r2SCAN+rVV10 gives Np2LiKSe4 [Cmcm] a mean Bader effective charge QB of K of 0.83 e, a mean Bader effective charge QB of Li of 0.87 e, a mean Bader effective charge QB of Np of 1.78 e and a mean Bader effective charge QB of Se of -1.31 e.
r2SCAN+U gives Li4Mn3CrP4O16 [Pm] an energy separation between the spin-up and spin-down valence band maxima of 1.71 eV and an onset of opposite-spin states above the bottom of the conduction band of 0.66 eV.
hybrid DFT (HSE06) gives ErYO2Br2 [P4mm] (remark: 4f levels left out) a calculated Eg (direct) of 5.58 eV.
DFT (r2SCAN) gives GdCeS3 [Pnma] a conduction-band effective mass along b of 0.51 m_0, an electron effective mass me* along the c direction of 0.62 m_0 and an electron mass parallel to the a-axis of 0.63 m_0.
DFT (r2SCAN) predicts that sodium aluminum sulfate (NaAl(SO4)2) [C2/m] has a calculated Eg (direct) of 6.83 eV.
r2SCAN+rVV10 gives SrK2Cl4 [Pbam] an average QTAIM atomic volume of K of 21.0 Å³, an average QTAIM atomic volume of Sr of 18.8 Å³ and an average QTAIM atomic volume of Cl of 36.2 Å³.
DFT (r2SCAN) gives Mg3Ta2O8 [C2/c] a 5d orbital population per Ta atom (occupied states) of 2.3, a normalized first moment of the occupied Ta 5d projected density of states about the VBM of -3.43 eV, a 2p orbital population per O atom (occupied states) of 5.1 and a normalized first moment of the occupied O 2p projected density of states about the VBM of -2.01 eV.
r2SCAN+rVV10 predicts that C16H8Cl2N6NiO4 [P-1] has a Ni local moment of 1.59 μB and a Cl local moment of 0.11 μB.
DFT (r2SCAN) gives Bi2CaO4 [C2/m] an electron effective mass for density of states calculations of 0.56 m_0, a Nc at 300 K of 1e+19 cm^-3, an energy distance from the lowest conduction band to the next of 2.13 eV, a hole mass of 3.3 m_0, a mh* (DOS) of 5.9 m_0 and a 300 K effective density of valence-band states NV of 3.6e+20 cm^-3.
DFT (r2SCAN) predicts that A15 AuTa3 has a mean Bader effective charge QB of Ta of 0.60 e and a mean Bader effective charge QB of Au of -1.81 e.
DFT (r2SCAN) gives ZrHfSi2 [Amm2] (remark: metallic, and in good metals electrons carry most of the heat) an electronic thermal conductivity κe at 300 K estimated using the Wiedemann-Franz law of 57 W/(m·K), a B/G of 1.55, a longitudinal sound velocity of 6.07 km/s, a sound velocity vT (shear mode) of 3.58 km/s, a mean sound speed of 3.96 km/s, a Debye characteristic temperature of 457 K and an amorphous limit of the lattice thermal conductivity of 1.1 W/(m·K).
DFT (r2SCAN) gives Ni2VGa [Fm-3m] a bare conduction-electron plasma energy Ep of 3.59 eV, a lowest plasmon energy of 16.46 eV, a total solar absorptance of an opaque surface of 45 %, a T_lum (film thickness 10 nm) of 14 % and a mean imaginary part of the interband dielectric function from 800 to 2500 nm of 29.
DFT (r2SCAN) predicts that Pd2TaTi [P4/mmm] has a formation enthalpy of -0.41 eV/atom.
As measured, BaGa2Sb2 (orthorhombic, Pnma) has a band gap of 0.35 eV (approximate). hybrid DFT (HSE06) gives BaGa2Sb2 [R-3m] a calculated band gap in the presence of spin-orbit coupling of 0.00 eV.
Measurements on SrFeO2 (P4/mmm) find a Néel temperature of 473 K (by neutron diffraction and Mössbauer spectroscopy, on a powder). DFT (r2SCAN) predicts that infinite-layer SrFeO2 [P4/mmm] has an AFM ordering temperature (TN) of 430 K, a mean-field critical temperature of 614 K, a Curie–Weiss temperature of -498 K, a magnon bandwidth of 85 meV, a max. magnon speed of 33 km/s and a minimum spin-wave velocity of 15 km/s.
r2SCAN+U gives CoZnO3 [P-1] a shortest Co–O bond length of 1.82 Å and a shortest Zn–O bond length of 1.96 Å.